Simulation summary

The (100) surface of GeSi2N4 in P21/m (13.5 Å film) was studied in PBEsol+D3(BJ), where its IP equals 6.91 eV.

Within r²SCAN, the C2 Ge1 Pb3 (11-20) surface in P3m1, #156 (8.0 Å film) is found to have an IP of 4.31 eV.

Within HSE06, the (100) surface of ZrTiO4 in I-4m2 (5.9 Å film) is found to have an IP of 7.69 eV.

Within PBE, the (11-20) surface of BiSb in R3m (11.1 Å film) is found to have an IP of 4.32 eV.

Within r²SCAN, the C1 Hg1 O1 Sn1 (11-20) surface in R3m, #160 (10.9 Å film) is found to have an IP of 5.48 eV.

Within RPBE, a neutral S vacancy in a sheet of MoS2 (under -2.4% of biaxial strain in its plane, 36-atom cell) is found to have an IP of 5.72 eV.

The (10-10) surface of zincite (ZnO) (11.4 Å film) was studied in LDA, where its IP equals 6.24 eV. As measured, the (10-10) surface of ZnO (P63mc) has an ionisation energy of 8 eV ((10-10) face).

Within r²SCAN, the neutral point defect V_W in a sheet of S1 Se1 W1 (36-atom cell) (remark: doubtful) is found to have an IP of 5.17 eV.

Within PBE+D3(BJ), a two-dimensional (2D) nanosheet of Pt2 S1 Se3 in P2/m, #10 (1 layer) is found to have an IP of 4.76 eV.

Within PBEsol+D3(BJ), the (11-20) surface of MgHgS2 in R3m (4.1 Å film) is found to have an IP of 6.08 eV.

The (11-20) surface of CaMgTe2 in P3m1 (7.1 Å film) was studied in LAK, where its IP equals 5.49 eV.

Within PBEsol, a two-dimensional (2D) nanosheet of Hf4 S7 Se1 is found to have an IP of 6.22 eV.

the rutile GeO2 (100) surface (11.1 Å film) was studied in PBEsol+D3(BJ), where its IP equals 8.15 eV.

the Ga1 In1 S3 (11-20) surface in R3c, #161 (9.5 Å film) was studied in PBEsol+D3(BJ), where its IP equals 6.26 eV.

Within LDA, a two-dimensional (2D) nanosheet of Bi1 In1 Sb2 Te6 in Cm, #8 (1 layer) (remark: doubtful) is found to have an IP of 5.00 eV.

A neutral Se-on-Te antisite in a sheet of Ga2TeSe (36-atom cell) was studied in HSE06 (remark: doubtful), where its IP equals 5.99 eV.

Within HSE06@PBE, a two-dimensional (2D) nanosheet of Al3 Ga1 In2 Se3 Te3 (remark: doubtful) is found to have an IP of 5.87 eV.

Within PBEsol, the (010) surface of Mg2Zn2STe3 in Cm (4.3 Å film) is found to have an IP of 5.82 eV.

Within PBE, the pyrite-type OsSe2 (001) surface (11.9 Å film) is found to have an IP of 4.77 eV.

the Pb2 S1 Se1 (110) surface in P4/mmm, #123 (6.0 Å film) was studied in PBEsol, where its IP equals 4.39 eV.

Within PBE, a sheet of GeBiSbTe4 in R3m (1 layer) (remark: doubtful) is found to have an IP of 5.22 eV.

Within HSE06@PBE, the (010) surface of BAlN2 in Pmn21 (20.2 Å film) (remark: doubtful: the step to a band edge, which was taken from another method's bands, may not hold here) is found to have an IP of 4.97 eV.

A sheet of alpha-GeSe in Pnma (3 layers) was studied in LDA, where its IP equals 4.45 eV. When GeSe (orthorhombic (GeS-type, Pnma)) is measured, the ionisation energy is 5.47 eV (photoemission).

Within HSE06@PBE, the Ga1 K3 P2 (110) surface in C2/c, #15 (21.8 Å film) is found to have an IP of 3.98 eV.

Within optB88-vdW, a two-dimensional (2D) nanosheet of Ga2 S1 Se1 in P3m1, #156 (1 layer) (remark: doubtful) is found to have an IP of 6.26 eV.

Within PBE+D3(BJ), the 4H-SiC (10-10) surface (5.3 Å film, hydrogen-capped) is found to have an IP of 5.11 eV.

A two-dimensional (2D) nanosheet of Bi1 Sb3 Te6 in Cm, #8 (1 layer) was studied in PBE+D3(BJ), where its IP equals 5.01 eV.

the Al1 As1 In2 P2 (010) surface in Cm, #8 (8.2 Å film) was studied in PBE0@PBE, where its IP equals 6.04 eV.

A two-dimensional (2D) nanosheet of α-MgCl2 in R-3m, #166 (1 layer) was studied in PBE+D3(BJ), where its IP equals 8.24 eV.

Within HSEsol, a thin film exposing the (11-20) face of Bi (about 12 Å thick, with Sb for the outermost Bi) (remark: doubtful: the step to a band edge, which was taken from another method's bands, may not hold here) is found to have an IP of 4.77 eV.

Within HSE06@PBE, the (010) surface of InGaAlP3 in Imm2 (4.0 Å film) is found to have an IP of 5.97 eV.

The (110) surface of CuInTe2 in I-42d (8.9 Å film) was studied in r²SCAN, where its IP equals 4.87 eV.